Computed values

ScSi2NbO8 (I-4m2), +3.6% biaxial strain in the (001) plane
functional: DFT-PBE
theoretical bandgap energy: 2.64 eV

HfZrN2 (P-6m2), P-6m2 order with 50% unlike pairs
functional: DFT (LDA)
theoretical bandgap energy: 0.00 eV

InAl2As3 (P3m1)
functional: GW (G₀W₀@LDA)
theoretical bandgap energy: 1.17 eV

InGaS3 (R3c)
functional: revPBE
theoretical bandgap energy: 0.00 eV
experiment: InGaS3 (P61): band gap = 2.73 eV (imaging spectroscopic ellipsometry)